Computed values

## hexagonal cadmium(II) sulfide(11-22) surface (P6_3mc, no. 186)
r2SCAN results
surface energy σ: 0.54 J/m²

## orthorhombic In3AgAs2Se2 (Fmm2, no. 42)
r²SCAN+rVV10 results
G: 19 GPa
Young modulus: 52 GPa

## tetragonal Ga2MgSiN4 (I-42m, no. 121)
r2SCAN results
elongation of the equilibrium crystal shape: 1
flatness of the equilibrium crystal shape: 1.01
Wulff area fraction of the main facet family: 62 %
weighted surface energy of the Wulff shape: 2.18 J/m²
formation energy of a 5-nanometer particle: -0.785 eV/atom
equilibrium morphology sphericity: 0.908

## tetragonal TlCo2Th2(201) surface (P4/mbm, no. 127)
r2SCAN results
adsorption energy of the undissociated NH3 molecule with the r²SCAN meta-GGA: -0.82 eV

## SrPt5Si12 (C2/m)
r2SCAN results
G: 69 GPa
Young modulus: 177 GPa

## YAg2 (I4/mmm)
r²SCAN+rVV10 results
total magnetic moment per atom: 0.00 μB per atom

## monoclinic cadmium sulphite (P2_1/c, no. 14)
HSE06 with spin-orbit coupling results
calculated bandgap: 4.92 eV

## monoclinic ordered MgSiSb1.5P0.5 (C2, no. 5)
HSE06 results
atomic volume: 27.4 Å³/atom

## A15 Nb3Si (Pm-3n, no. 223), point defect Se_i
r2SCAN results
ΔV on adding one Se atom: 24.3 Å^3
change in total magnetic moment of the cell on adding one Se atom: 0.00 μ_B

## TmCuAs2 (P4/nmm)
r2SCAN results
volumetric mass density: 8.78 g/cm³
energy above the convex hull of competing phases: -14 meV per atom
density of states at the Fermi level: 0.19 per eV per atom

## cubic ytterbium dodecaboride(331) surface (Fm-3m, no. 225)
r²SCAN+rVV10 results
surface energy σ: 2.95 J/m²

## cubic barium plutonate
r2SCAN results
total magnetic moment per atom: 0.00 μB per atom

## Sr2ZnS3 (Pnma)
r2SCAN results
formation energy from the elements: -1.93 eV/atom

## tetragonal Bi2SrLi2 (P4/nmm, no. 129)
HSE06 results
calculated bandgap: 0.00 eV

## Hf4TaN4 (I4/m)
PBEsol results
formation energy from the elements: -1.64 eV/atom

## monoclinic zirconium tritelluride (P2_1/m, no. 11)
r²SCAN+rVV10 results
G: 19 GPa
Young modulus: 47 GPa

## Gd2S3-type Sc2O3 (Pnma), no spin
r2SCAN results
formation energy from the elements: -3.69 eV/atom
observed: Sc2O3 (Ia-3): formation enthalpy -1909.9 kJ/mol, or -3.959 eV/atom (298 K)

## anti-CdI2-type dititanium monoxide(0001) surface (P-3m1, no. 164)
r2SCAN results
surface energy σ: 1.81 J/m²

## monoclinic Ir7Co24Sc16Li (C2/m, no. 12)
r2SCAN results
largest atomic magnetic moment: 1.66 μ_B
μ_0M_s: 0.00 T
unsigned degree of spin polarisation at E_F: 0.00 %
energy gain of the FM state over the most stable alternative spin configuration: -9 meV per magnetic atom

## monoclinic In2ZnCu2S5 (Cm, no. 8)
HSE06 results
calculated bandgap: 1.20 eV

## orthorhombic La2H3P3O9 (Pnma, no. 62)
DD-RSH-CAM with spin-orbit coupling results
calculated bandgap: 9.40 eV

## triclinic AuBe8Cd15O24 (P1, no. 1)
r2SCAN results
calculated bandgap: 0.71 eV

## monoclinic In2CuSe3Br (Cm, no. 8)
the study of doping limits (r²SCAN, against HSE06's band edges) results
n-type pinning energy below the CBM: 0.17 eV
p-type doping limit above the VBM: -0.07 eV

## Lu3Al5O12 garnet(100) surface
r2SCAN results
surface energy σ: 2.00 J/m²

## orthorhombic In2RhCa (Pnma, no. 62)
r2SCAN results
calculated bandgap: 0.00 eV

## tetragonal In4PdLi(211) surface (I4/mcm, no. 140)
r²SCAN+rVV10 results
surface energy σ: 0.80 J/m²

## Lu2Ag2Sn (P4/mbm), (201) surface
the study of adsorption in HSE06+D4 (starting from r²SCAN's structures) results
hydrogen adsorption energy E_ads at the HSE06-D4 level: -0.87 eV
nitrogen adsorption energy E_ads at the HSE06-D4 level: -1.54 eV
ΔE_H* − ΔE_N* at the HSE06-D4 level: 0.67 eV

## Hf2GeC (P63/mmc), (10-10) surface
r2SCAN results
remark: on (10−10), C next to Hf, H to C and Hf
kinetic barrier to dissociative adsorption of CH4 gas with the r2SCAN meta-GGA: 1.077 eV
r2SCAN transition-state energy for CH4 dissociation: 1.08 eV

## wolframite-type nickel(II) molybdate
HSE06 results
calculated minimum direct band gap: 3.50 eV
volumetric mass density: 5.73 g/cm³
energy above the convex hull of competing phases: 27 meV per atom
observed: band gap 1.7 eV (polycrystal, 295 K, optical reflectance edge)

## K2SrTh2Mo6O24 (P-1), As on Th's site
the study of a defect (r²SCAN, against HSE06's band edges) results
defect formation energy (DFE) with E_F at the center of the band gap, under defect-favoring growth conditions: 1.32 eV

## diamond cubic elemental silicon (Fd-3m, no. 227)
r²SCAN+rVV10 results
formation energy from the elements: 0.00 eV/atom

## monoclinic Cu2GeTeS2 (Cc, no. 9)
r2SCAN results
formation energy from the elements: -0.31 eV/atom